Comparing methods with experiment: volume

emplectite (BiCuS2)
- measured: 21.81 Å³/atom (diffraction)
- measured: 21.85 Å³/atom (diffraction)
- calculated, PBEsol: 21.19 Å³/atom
- calculated, r²SCAN+D4: 21.64 Å³/atom
- calculated, PBE: 22.52 Å³/atom

Cs4SnO4 (P21/c)
- measured: 25.88 Å³/atom (diffraction)
- calculated, r²SCAN+rVV10: 25.2 Å³/atom
- calculated, r2SCAN: 26.14 Å³/atom

LiFe(AsO4)(OH) (P-1)
- measured: 10.33 Å³/atom (120 K, diffraction)
- calculated, r²SCAN+U+rVV10: 10.28 Å³/atom
- calculated, r²SCAN+U: 10.43 Å³/atom
- calculated, r²SCAN+rVV10: 10.25 Å³/atom

perovskite RbVF3
- measured: 14.63 Å³/atom (diffraction)
- calculated, PBE: 15.07 Å³/atom
- calculated, PBEsol: 14.14 Å³/atom
- calculated, r2SCAN: 14.5 Å³/atom